Calculated properties

Zn5SSe3Te in R3m, #160
functional: PET-MAD-S 1.6 (machine-learned potential)
bulk modulus: 60 GPa

SrAuSi in P-6m2, #187
functional: DFT (PBEsol)
resistivity at 300 K: 23.3 μΩ cm

HfZr3C2As2 in P3m1, #156
functional: MACE-MPA-0 (machine-learned potential)
lowest optical phonon at the zone centre (negative if imaginary): 70.88 cm⁻¹

SiC in P-6m2
functional: r2SCAN+rVV10
remark: doubtful: two programs disagree under rev-vdW-DF2
lattice thermal conductivity along the c axis at 300 K: 5.393 W/(m K)
measured: SiC (4H, P63mc): thermal conductivity 345 W/(m K) (single crystal, along c, 300 K, semi-insulating)

PbSn2S3 in Immm
functional: r2SCAN meta-GGA
density: 5.937 g/cm³
mean distance to the nearest neighbour: 2.901 Å
lattice constant a: 4.144 Å
lattice constant b: 5.867 Å
lattice constant c: 12.44 Å
mean distance from the S site to its 6 nearest neighbours: 2.933 Å

RbSe in Immm, #71
functional: DD-PBE0
calculated band gap: 3.32 eV

Ba2Zn2SiGe in P-6m2, #187
functional: HSE06 hybrid DFT
formation energy: -0.48 eV per atom

LiInO2 in R-3m
functional: PBEsol+D3
volume: 10.8 Å³ per atom

3R-niobium disulphide
functional: optB88-vdW
remark: without LO-TO splitting
highest zone-center phonon frequency: 376 cm⁻¹
measured: highest zone-centre phonon 450 cm⁻¹ (3-layer polytype, Raman spectroscopy)

Ti3Co in Immm, #71
functional: HSE06 hybrid DFT
calculated band gap: 0.00 eV
measured: Ti3Co (phase not stated): band gap 0 eV (a metal, no gap)

ZrTiPd in P4/mmm, #123
functional: r2SCAN meta-GGA
volume: 18.0 Å³ per atom

Eu4PtPd in C2/m
functional: r2SCAN meta-GGA
lowest optical phonon at the zone centre (negative if imaginary): 28.84 cm⁻¹

LaScPt2Zn in I-4m2, #119, (001) biaxial strain, ε = -3%
functional: WC
density of states within about 0.2 eV of the Fermi level: 0.675 states/eV per atom

Zr6AuSn in Pm-3, #200
functional: DFT (PBEsol)
volume: 20.8 Å³ per atom

Ir3CuAl4 in P4/mmm, #123
functional: LAK
remark: doubtful: it includes the strain energy of another functional's geometry
formation energy: -0.87 eV per atom

Mo2GaC in R3m, #160
functional: DFT (PBEsol)
volume: 12.9 Å³ per atom